Compound; Symmetry; Case; Functional; Result; lab value
titanium niobium silicide TiNb₂Si₂; No. 127; -2.25% biaxial strain in the (001) plane; r²SCAN; "lattice constant a 6.516 Å; cell parameter along the c axis 3.550 Å; density 6.387 g/cm3; mean nearest-neighbour (NN) spacing 2.477 Å; shortest Nb nearest-neighbour distance 2.557 Å; maximum first-shell bond length around niobium 2.658 Å"; -
L10 CoPt; -; spins parallel; PBEsol; "lattice constant a 2.657 Å; cell parameter along the c axis 3.658 Å; density 16.33 g/cm3; mean nearest-neighbour (NN) spacing 2.622 Å"; "CoPt (P4/mmm): a = 2.691, c = 3.684 Å (diffraction); CoPt (phase not stated): density 15.74 g/cm³ (annealed, partially ordered)"